Computed values

Within r²SCAN, ThLi₂Te₃ (Fddd) is found to have a net spin moment of 0.00 μ_B/atom. Within r²SCAN, Ni₂CuSe₆ (Pbca) is found to have an average volume per atom of 18.5 Å³ per atom. Within HSEsol, CdAg₁₂Ca₅Te₁₂ (C2/m) is found to have an average volume per atom of 26.4 Å³ per atom. Au₃YTe₃ (R3̄) was studied in r2SCAN+rVV10, where its computed band-gap energy equals 0.97 eV. Ta3Zn (Pm-3n) was studied in r²SCAN, where its net spin moment equals 0.00 μ_B/atom. In the lab, PbO2 (rutile, P42/mnm) shows a formation enthalpy of -277 kJ/mol (298 K). Within r²SCAN, PbO2 (Pbcn) is found to have an E_form of -0.96 eV atom⁻¹. AgLa₅S₈ (I4̄) was studied in r2SCAN+rVV10, where its mean surface energy of the equilibrium morphology equals 0.83 J/m2, its area fraction of the dominant facet family in the Wulff shape equals 30 %, its particle flatness (Wulff model) equals 1, its elongation of the equilibrium crystal habit equals 1.12, its particle sphericity from the Wulff construction equals 0.95 and its ΔEf (5 nm particle) equals -2.114 eV atom⁻¹. LaY10AcN12 (P4mm) was studied in r²SCAN, where its net spin moment equals 0.00 μ_B/atom. Rh₃ErSi₂ (P6₃/mmc) was studied in r²SCAN, where its E_form equals -1.12 eV atom⁻¹. a NiVB₃(113) slab (Pmma) (spin-paired calculation) was studied in r²SCAN, where its work function Φ equals 4.86 eV. The (11-24) surface of BaNbW2N6 (P63/mcm) was studied in r²SCAN (remark: perhaps lowered by a distortion), where its surface energy σ equals 0.14 J/m2. Al16GeSb15 (I-43m) was studied in revTPSS, where its net spin moment equals 0.00 μ_B/atom. Within r²SCAN, ZnEuLa₂O₅ (I4/mcm) (remark: the magnetic order is undecided) is found to have a site magnetic moment (max.) of 6.83 μB, a saturation magnetic polarisation Js of 0.62 T and an energy of the lowest non-ferromagnetic order relative to the ferromagnetic state of -3 meV per magnetic atom. Experimentally, SrCaC2O6 (Pmc21) has a volume of 12.24 Å³/atom (diffraction). SrCaC₂O₆ (Pmc2₁) was studied in r²SCAN, where its average volume per atom equals 12.3 Å³ per atom. Within r²SCAN, Al₂MnGe (P4/nmm) is found to have a net spin moment of 0.00 μ_B/atom. Within HSE, LuNaTe₂ (R3̄m) is found to have a computed band-gap energy of 1.88 eV. CaMgTeSe (P21/m) was studied in r2SCAN+rVV10, where its shear modulus μ equals 32 GPa and its elastic modulus equals 80 GPa. Within r²SCAN, Ta₂La₂O₇Br₂ (P4₂/m) is found to have a net spin moment of 0.00 μ_B/atom. Au₅Os₁₅Ti₄Hf₁₄ (C2/m) (spin-paired calculation) was studied in r²SCAN, where its average volume per atom equals 16.9 Å³ per atom. ordered MoTe₁.₅Se₀.₅ (R3m) was studied in the study of doping limits (r2SCAN+rVV10, against HSE06's band edges), where its n-type doping limit below the conduction band minimum equals -1.67 eV. TaThN₃ (Pnma) was studied in r²SCAN, where its shear modulus μ equals 141 GPa and its elastic modulus equals 358 GPa. Within r2SCAN+rVV10, Al₂Ag₂Te₃Se (C2) is found to have an E_form of -0.47 eV atom⁻¹. Within r²SCAN, β-GeSe₂ is found to have a r2SCAN-calculated ε_inf of 5.88. ReSc₃N₄ (P2/c) was studied in a learned potential, on a structure that the potential relaxed and DFT didn't, where its mean atomic volume of the structure optimised with a machine-learned potential and not with DFT equals 10.61 Å³ per atom, its ΔEf with both energy and relaxation from an ML potential instead of DFT equals -1.512 eV atom⁻¹ and its machine-learned force field energy above the hull of competing phases (MLFF-optimised geometry, not optimised by DFT) equals 88 meV/atom. A neutral N vacancy in LaY2N3 (P61) was studied in r²SCAN, where its change in net magnetic moment per vacancy equals 0.00 μB. Within r²SCAN, Ta₄RuTe₄ (Ibam) is found to have an average volume per atom of 28.7 Å³ per atom. LiNi5O6 (C2/m) was studied in r²SCAN, where its net spin moment equals 0.00 μ_B/atom. Ir₂Hf₇Te₂ (Imm2) was studied in r²SCAN, where its average volume per atom equals 21.5 Å³ per atom. Within r2SCAN+rVV10, the (14-50) surface of Lu3Pd4 (R-3) is found to have a work function Φ of 3.84 eV. TlLaO2 (R-3m) was studied in r2SCAN+rVV10, where its shear modulus μ equals 34 GPa and its elastic modulus equals 89 GPa. ZrS (P4/nmm) was studied in r²SCAN, where its net spin moment equals 0.00 μ_B/atom. Within B3LYP, Au17InAl18S36 (Amm2) is found to have an average volume per atom of 20.5 Å³ per atom.